Task: estimate the PET-OMat-S (machine-learned potential) result for Al2TaTi (P2/m) (remark: without LO-TO splitting).
Answer: highest zone-center phonon frequency 320 cm-1

Q: What does WC give for rubidium auride (Pm-3m) (remark: doubtful: the gap is so narrow that the bands may be crossed or inverted)?
A: The computed band gap is 0.06 eV.

Task: estimate the GGA-PBE result for Ag2CuSn (Pm) (-1.6% uniaxial strain along [010]).
Answer: computed band gap 0.00 eV

Task: estimate the MACE-MPA-0 (machine-learned potential) result for ordered AgSbS1.5Te1.5 (Cm) (remark: doubtful: it relaxed to a cell whose proportions differ from the given one's by over 8%; without LO-TO splitting).
Answer: highest zone-center phonon frequency 330 cm-1

Q: What does PET-OMat-S (machine-learned potential) give for face-centered cubic lithium metal?
A: The bulk modulus is 15 GPa.
Measurements on Li (Im-3m) find a bulk modulus of 11.6 GPa (isothermal).

Q: What does LDA give for ordered CoGe0.5Si0.5 (P4/mmm)?
A: The net magnetic moment is 0.24 μB/atom.

Task: estimate the PBE0@PBE result for chalcopyrite N2NaP (I-42d) (biaxially strained by -1.6% in the (001) plane).
Answer: computed band gap 6.83 eV

Task: estimate the HSE result for Ti2S3Se (P3m1) (on the lattice of Hf2S3Se).
Answer: computed band gap 0.66 eV

Task: estimate the PBE0@PBE result for B3Ga3In2N8 (Pm).
Answer: computed smallest direct gap 2.223 eV

Task: estimate the AM05 result for tetragonal LaOCl (P4/nmm) (+3% biaxial strain in the (001) plane).
Answer: volume 19.6 Å³/atom
As measured, unstrained LaOCl (P4/nmm) has a volume of 19.46 Å³/atom (diffraction).

Task: estimate the GGA-PBE result for SSe2Zn3 (P-3m1) (under an applied pressure of 3 GPa).
Answer: density of states within about 0.2 eV of the Fermi level 0.225 states/eV per atom

Q: What does LDA+U give for HgCoOSe (P3m1) (remark: not the ground state)?
A: The density of states within about 0.2 eV of the Fermi level is 0.439 states/eV per atom, the mean Fermi velocity is 5.356 10⁵ m/s, the spin polarisation near the Fermi level is 12.06 % and the largest spin moment on one atom is 2.337 μB.